DFT results

compound	space group	functional	remark	calculated band gap E$_g$ [eV]	experiment
LaRuIrGe$_2$	I$\bar{4}$m2, tetragonal	DFT-HSE06	-	0.00	-
Pd2InBi	P4/mmm	DFT-r2SCAN	-	0.00	-
DyH2Br	R-3m	DFT-HSE06	4f levels left out	2.39	-
Ag$_3$ReCl$_2$F$_6$	C2/m, monoclinic	DFT-HSE06	-	1.41	-
Ba$_6$Ge$_2$ON	P2$_1$/c, monoclinic	DFT-HSE06	-	0.00	-
ZrPd$_5$Sb	P4/mmm, tetragonal	DFT-r2SCAN	-	0.00	-
CsCdUBr$_6$	P312, trigonal	DFT-HSE06	-	2.19	-
lanthanum fluoride	Pmmn, orthorhombic	DFT-HSE06	-	8.80	LaF3 (P-3c1): band gap 9.7 eV
MgAl$_6$O$_{10}$	Cm, monoclinic	DFT-HSE06	-	3.84	-
Na$_3$Y$_2$ScTe$_6$	C2/m, monoclinic	DFT-HSE06	-	1.68	-
Cs$_2$SrU$_3$S$_8$	R3m, rhombohedral	DFT-HSE06	-	2.35	-
Sr$_2$Pd$_4$PtBi$_3$	P$\bar{4}$m2, tetragonal	DFT-r2SCAN	-	0.00	-
Ca$_2$Ag$_3$Al	P6$_3$/mmc, hexagonal	DFT-r2SCAN	-	0.00	-
Ba$_2$Sr$_6$Cu$_5$Co$_3$O$_{24}$	P2, monoclinic	DFT-HSE06	-	0.00	-
Ti$_2$O(PO$_4$)$_2$	C2/m, monoclinic	DFT-r2SCAN	-	3.04	-
BaAg$_2$F$_6$	P$\bar{3}$1m, trigonal	DFT-HSE06	-	1.25	-
Pr$_2$GeBr$_2$	P$\bar{3}$m1, trigonal	DFT-HSE06	4f levels left out	0.43	-
ZnSnF4	P1	DFT-HSE06	-	4.51	-
SrNdH$_5$	I4$_1$md, tetragonal	DFT-r2SCAN	4f levels left out	1.10	-
C$_{10}$H$_{20}$N$_6$NiO$_8$S$_2$	P$\bar{1}$, triclinic	DFT-HSE06	-	3.73	-
silver chromium thiophosphate	P2/c, monoclinic	DFT-HSE06	-	2.23	optical gap 1.32 eV (300 K, absorption onset from transmission and reflection)
ZnCoON	P4/nmm, tetragonal	DFT-HSE06	-	2.31	-
Zn2MnO4	P4322	r²SCAN+U	-	1.95	-
Rb$_3$PrPm$_2$Te$_6$	C2/m, monoclinic	DFT-HSE06	4f levels left out	1.91	-